According to LDA, La2Au6Al (space group P-3m1) (+0.8% [0001] uniaxial strain) has an average DOS within approximately ±0.2 eV of the Fermi level of 0.445 states/eV per atom.
According to r²SCAN, NbWMoSe6 (space group P3m1) (remark: doubtful: it includes the strain energy of another functional's geometry) has a formation energy from the elements of -0.77 eV per atom.
According to SevenNet-l3i5+D3(BJ) (machine-learned potential), Ge3SbO4F3 (space group P1) has a formation energy from the elements of -1.58 eV per atom.
According to r²SCAN, LaIrGa2 (space group Cmcm) has a volume per atom of 20.9 Å3/atom.
At the BEEF-vdW level, manganese tetraboride (space group Immm) (magnetic configuration: parallel) shows a net magnetization of 0.11 Bohr magnetons per atom.
According to HSE06, Sc4RuRh (space group I422) (under 4 GPa pressure) has a theoretical energy gap of 0.00 eV.
At the evGW@r2SCAN level, cyclohexasulfur (elemental sulfur) shows a theoretical smallest direct gap of 4.790 eV and a median of the energy distribution of optical transitions of 8.998 eV.
At the evGW@r2SCAN level, ZrSe2O6 (space group P-3m1) shows a theoretical energy gap of 6.86 eV.
At the PBEsol level, La6CoSn2 (space group P-62m) (biaxial ε∥ = -0.75%, (0001) plane) shows an average DOS within approximately ±0.2 eV of the Fermi level of 1.273 states/eV per atom, an E(ε) − E(0) of 0.676 meV/atom and an average in-plane stress (σxx + σyy)/2 (tensile > 0) of -0.568 GPa.
According to PBEsol, BaNaSeF (space group P4/nmm) (remark: without LO-TO splitting) has a top zone-centre optical mode of 286 cm^-1.
According to HSE06, Ti6NO (space group R-3) has a theoretical energy gap of 0.00 eV.
At the rVV10 level, C3H9ClSi (space group P21/m) (at 0.5 GPa) shows a volume per atom of 10.2 Å3/atom. In experiments on C3H9ClSi (P21/m) at ambient pressure, the volume is 11.72 Å³/atom (157 K, diffraction).
At the PBEsol level, CaY2ZrO6 (space group R3) (+4.5% shear strain between [0001] and [11-20]) shows an E(ε) − E(0) of 5.453 meV/atom and a shear stress component of 2.800 GPa.
At the HSE06 level, SrSnTi2O6 (space group R3) (lattice fixed to that of SrSnHf2O6) shows a me* of 3.53 m_e.
At the BLYP level, AuSn2Bi (space group R-3m) shows an average DOS within approximately ±0.2 eV of the Fermi level of 0.535 states/eV per atom and an avg. Fermi velocity vF of 8.955 10⁵ m/s.
At the PBEsol level, A15 Ti3Ir shows an average DOS within approximately ±0.2 eV of the Fermi level of 1.344 states/eV per atom.